{"formula": "tetragonal calcium dichloride", "xc": "r2SCAN", "volume [Å³ per atom]": 28.5, "lab value": "CaCl2 (Pnnm): volume = 28.09 Å³/atom (diffraction)"}
{"formula": "Ni3Al4", "sg": "C2/m", "case": "-1% uniaxial strain along [010]", "xc": "MEAM (force field)", "remark": "doubtful: it relaxed to a cell whose proportions differ from the given one's by over 8%", "volume [Å³ per atom]": 13.9}
{"formula": "Y3ScHg4", "sg": "Im-3m", "xc": "PBE", "electronic density of states near the Fermi level (within about 0.2 eV) [states/eV per atom]": 1.099, "G_Hill [GPa]": 26.98, "aggregate Young's modulus Y (VRH) [GPa]": 71.41, "C11 [GPa]": 89.36, "C12 [GPa]": 56.28, "C44 [GPa]": 37.46}
{"formula": "GaS", "sg": "R3m", "case": "+1.2% uniaxial strain along [0001]", "xc": "PBE+D3(BJ)", "calculated smallest valence-to-conduction band gap at the same k-point [eV]": 1.718, "lab value": "unstrained GaS (P63/mmc): smallest direct gap = 2.79 eV (powder, diffuse reflectance)"}
{"formula": "Pb2FeTaO6 (lead ferrotantalate)", "sg": "P4/mmm", "case": "+5.4% [110]/[001] shear strain", "xc": "PBEsol", "remark": "not the ground state", "calculated bandgap energy [eV]": 0.00}
{"formula": "B6N3AsP2", "sg": "Cm", "case": "(001) in-plane biaxial strain of +3%", "xc": "LDA", "electronic density of states near the Fermi level (within about 0.4 eV) [states/eV per atom]": 0.030}
{"formula": "Sc3InN4", "sg": "Cmmm", "case": "-1% uniaxial strain along [001]", "xc": "GW (G0W0 from PBE)", "calculated smallest valence-to-conduction band gap at the same k-point [eV]": 1.708}
{"formula": "MoSSe", "sg": "P63mc", "xc": "MACE-MPA-0+D3(BJ) (machine-learned potential)", "volume [Å³ per atom]": 18.8}
{"formula": "ZrNbN2", "sg": "P4/mmm", "xc": "RPBE", "calculated bandgap energy [eV]": 0.00}
{"formula": "AgBiS2", "sg": "R-3m", "case": "+3.6% uniaxial strain along [11-20]", "xc": "WC", "lowest q = 0 optical phonon frequency ν_opt (minus sign if imaginary) [1/cm]": 74.54}
{"formula": "SrPbZr2O6", "sg": "I4mm", "xc": "MACE-MPA-0 (machine-learned potential)", "lowest q = 0 optical phonon frequency ν_opt (minus sign if imaginary) [1/cm]": -105.7}
{"formula": "Re2SSe3", "sg": "P3m1", "xc": "LDA", "formation energy per atom [eV/atom]": -0.18}
{"formula": "Sc2Ge2Te5", "sg": "P-3m1", "xc": "vdW-DF-cx", "orientationally averaged effective hole mass (harmonic average) [m_0]": 0.761}
{"formula": "HfNbC2", "sg": "P-6m2", "xc": "PBEsol", "formation energy per atom [eV/atom]": -0.62}
{"formula": "SiGe3", "sg": "P-4m2", "xc": "SevenNet-l3i5 (machine-learned potential)", "volume [Å³ per atom]": 22.8}
{"formula": "Sc2GaN3", "sg": "I4/mmm", "case": "-3.6% axial strain along [001] at fixed cross-section", "xc": "PET-OMat-S (machine-learned potential)", "E_strained − E_unstrained [meV/atom]": 16.94, "uniaxial stress σ (positive in tension) [GPa]": -14.64}
{"formula": "InGa", "sg": "Pm-3m", "xc": "PBE", "electronic density of states near the Fermi level (within about 0.2 eV) [states/eV per atom]": 0.450, "⟨v_F⟩ [10⁵ m/s]": 13.42}
{"formula": "YLaCl6", "sg": "P-6", "xc": "PBEsol", "average electron effective mass [m_0]": 2.51}
{"formula": "Cd2B2O5 (cadmium pyroborate)", "sg": "P-1", "xc": "PBEsol", "volume [Å³ per atom]": 11.7, "lab value": "volume = 11.68 Å³/atom (293 K, diffraction)"}
{"formula": "CaCuSnO4", "sg": "I4mm", "xc": "r2SCAN", "electronic density of states near the Fermi level (within about 0.2 eV) [states/eV per atom]": 0.101}
{"formula": "CdHgTe2", "sg": "P-4m2", "case": "(100) in-plane biaxial strain of -1%", "xc": "PBEsol", "remark": "without LO-TO splitting", "highest phonon wavenumber at q = 0 (without LO–TO splitting) [1/cm]": 151}
{"formula": "InGaPSb", "sg": "R3m", "xc": "PBEsol", "lowest q = 0 optical phonon frequency ν_opt (minus sign if imaginary) [1/cm]": 29.59}
{"formula": "BiGaO3", "sg": "I4/mcm", "xc": "MACE-MPA-0 (machine-learned potential)", "formation energy per atom [eV/atom]": -1.59}
{"formula": "CoCuInSb", "sg": "Pmn21", "case": "(001) in-plane biaxial strain of +2.4%", "xc": "PBE", "distance from antimony to the furthest atom in its first coordination sphere [Å]": 2.754, "strain along the (001) plane normal [%]": -2.248}
{"formula": "TiBiFe2O6", "sg": "R3", "case": "ε_[0001] = -1.5%, uniaxial", "xc": "PBEsol", "remark": "not the ground state", "volume [Å³ per atom]": 11.4}
{"formula": "LaZrNO2", "sg": "Pmma", "case": "at a pressure of 10 GPa", "xc": "SevenNet-l3i5 (machine-learned potential)", "volume [Å³ per atom]": 14.0}
{"formula": "MoSe2", "case": "sheet, +0.5% uniaxial strain along a shortest lattice vector", "xc": "PBE", "remark": "without LO-TO splitting", "highest phonon wavenumber at q = 0 (without LO–TO splitting) [1/cm]": 344}
{"formula": "Gd2AuSn4", "sg": "P-4m2", "case": "ε_[100] = -2.4%, uniaxial", "xc": "PBEsol", "magnetic moment [μ_B/atom]": 2.01}
{"formula": "PbLaTi2O6", "sg": "R32", "xc": "PBEsol", "electronic density of states near the Fermi level (within about 0.2 eV) [states/eV per atom]": 0.292}
{"formula": "MoWS4", "case": "2D form", "xc": "HSE06@PBE", "ionization potential [eV]": 5.98}
{"formula": "Na3AuH4O4", "sg": "Cm", "xc": "PBEsol", "average Au-site bond length (8 nearest neighbors) [Å]": 2.456}
{"formula": "NiTiO3", "sg": "R3c", "case": "+2% biaxial strain in the (0001) plane", "xc": "PET-OMat-S (machine-learned potential)", "E_strained − E_unstrained [meV/atom]": 8.379, "average of the two in-plane principal stresses (tension taken as positive) [GPa]": 6.303}